Task: estimate the DFT-HSE06 result for VTa2B2 (P4/mbm).
Answer: formation energy from the elements -0.9 eV/atom

Q: What does vdW-DF-cx give for Ti3TaO (Pm-3m)?
A: The formation energy from the elements is -1.2 eV/atom.

Q: What does vdW-DF-cx give for AgLiMgO2 (C2/m) (at the lattice parameters of KLiMgO2)?
A: The density of states N(E) averaged over approximately E_F ± 0.2 eV is 0.157 states/eV per atom.

Task: estimate the DFT-r2SCAN result for CaGaH5 (P2_1) (biaxial ε_∥ = +3%, (001) plane).
Answer: lattice constant a 4.751 Å, unit-cell parameter b 4.110 Å, lattice constant c 7.867 Å, calculated density 2.483 g/cm³, maximum distance from H to its first-shell neighbors 2.605 Å and out-of-plane strain normal to (001) -2.175 %

Q: What does PBEsol+D3(BJ) give for CdZnSnSe4 (I-4) (biaxial ε_∥ = +2%, (001) plane)?
A: The volume per atom is 26 Å³/atom.

Q: What does DFT-PBEsol give for WGeSi (I4mm)?
A: The Debye temperature from elastic wave velocities is 525.3 K.

Q: What does DFT-PBEsol give for CaLa2ZrO6 (R3)?
A: The m_e* is 1.04 m0.

Q: What does r2SCAN+SOC give for Au3GeBi2 (I4/mmm)?
A: The formation energy from the elements is 0.1 eV/atom.

Task: estimate the PBEsol+DMFT result for PdPtS2 (I4_122).
Answer: maximum long-time d-shell magnetic moment in the paramagnetic phase 0.000 μ_B and highest instantaneous on-site magnetic moment of the d electrons 0.829 μ_B

Task: estimate the PET-OMAD-S (machine-learned potential) result for ScSbO4 (P21/c).
Answer: bulk modulus B_0 178 GPa

Task: estimate the TPSS result for BeMn3O6 (R3) (remark: doubtful: it includes the strain energy of another functional's geometry).
Answer: formation energy from the elements -1.9 eV/atom

Task: estimate the MACE-MPA-0 (machine-learned potential) result for B2SiGe3P2 (C2).
Answer: bulk modulus B_0 114 GPa

Q: What does DFT-PBEsol give for NaCuSe (P-6m2) (remark: without LO-TO splitting)?
A: The highest-frequency Γ mode without LO–TO splitting is 217 1/cm.

Q: What does HSE03 give for 211 MAX phase Ta2AlC?
A: The volume per atom is 14 Å³/atom.

Q: What does MACE-MPA-0 (machine-learned potential) give for Ga5In3Sb8 (P3m1)?
A: The bulk modulus B_0 is 45 GPa.

Q: What does DFT-r2SCAN give for B3N2P (I-4m2) (biaxial ε_∥ = -1.5%, (110) plane)?
A: The lattice constant a is 2.773 Å, the lattice constant c is 11.69 Å, the calculated density is 3.379 g/cm³, the mean nearest-neighbor separation is 1.663 Å, the shortest center-to-vertex distance in the N coordination polyhedron is 1.623 Å and the maximum distance from N to its first-shell neighbors is 1.629 Å.

Q: What does mBEEF give for Pb2TiZrO6 (P4mm) (remark: doubtful: it relaxed to a cell whose proportions differ from the given one's by over 8%)?
A: The volume per atom is 14 Å³/atom.

Task: estimate the GFN1-xTB (tight binding) result for Si2CGe (P6_3mc).
Answer: volume per atom 17 Å³/atom

Q: What does r2SCAN50 give for Cd6Te3S2Se (Cm) (remark: doubtful: it includes the strain energy of another functional's geometry)?
A: The ΔH_mix relative to Cd6S5Se (P31m) and Cd6Te5Se (P31m) is 18.97 meV/atom.

Q: What does DFT-HSE06 give for Al5P2AsSb2 (R3m) (-2% biaxial strain in the (0001) plane)?
A: The calculated bandgap energy is 0.7 eV.

Q: What does DFT-HSE06 give for RuRh3Sn8 (P422) (remark: doubtful)?
A: The ΔH_mix relative to RuSn2 (I4/mcm) and RhSn2 (I4/mcm) is -8.958 meV/atom.

Task: estimate the WC result for ScNbO4 (P2/c) (at the lattice parameters of AlNbO4).
Answer: calculated smallest direct gap 3.306 eV
In experiments on unstrained ScNbO4 (monoclinic wolframite-type, P2/c), the band gap is 4.8 eV (powder, UV-vis diffuse reflectance).

Task: estimate the rMS-RPBEl result for MgAgSeSO6 (Cm).
Answer: volume per atom 15 Å³/atom

Task: estimate the MVS result for ZnHfN2 (I4_1/amd).
Answer: direction-averaged hole mass m_h (harmonic mean) 0.583 m0

Q: What does r2SCAN+rVV10 give for AlBNAs (Amm2)?
A: The formation energy from the elements is -0.7 eV/atom.

Task: estimate the OFR2 result for hexagonal Fe3Sn.
Answer: volume per atom 13 Å³/atom
When it is measured, the volume is 13.98 Å³/atom (diffraction).

Task: estimate the DFT-PBEsol result for MgPb2SnTe3S (Pm).
Answer: formation energy from the elements -0.5 eV/atom

Task: estimate the DFT (LDA) result for ZrGe (Cmcm) (biaxial ε_∥ = +3%, (001) plane) (remark: without LO-TO splitting).
Answer: highest-frequency Γ mode without LO–TO splitting 248 1/cm

Q: What does optB88-vdW give for Sr2PoS (P4/mmm)?
A: The ΔH_mix relative to SrPo (Fm-3m) and SrS (Fm-3m) is 150.4 meV/atom.

Q: What does DFT-PBEsol give for Mg6Ga3SiGe2 (C2)?
A: The average distance between Si and its 9 nearest neighbours is 2.780 Å and the average distance between Ge and its 9 nearest neighbours is 2.809 Å.

Q: What does AM05 give for MgGeN2 (R3m)?
A: The C44 is 47.69 GPa, the ν_H is 0.282, the polycrystalline longitudinal sound velocity is 7.075 km/s, the transverse wave speed c_T in a polycrystalline solid is 3.896 km/s and the Debye temperature from elastic wave velocities is 560.4 K.

Task: estimate the PET-OMat-S (machine-learned potential) result for Sc2Ag2AlIn (Pm).
Answer: volume per atom 20 Å³/atom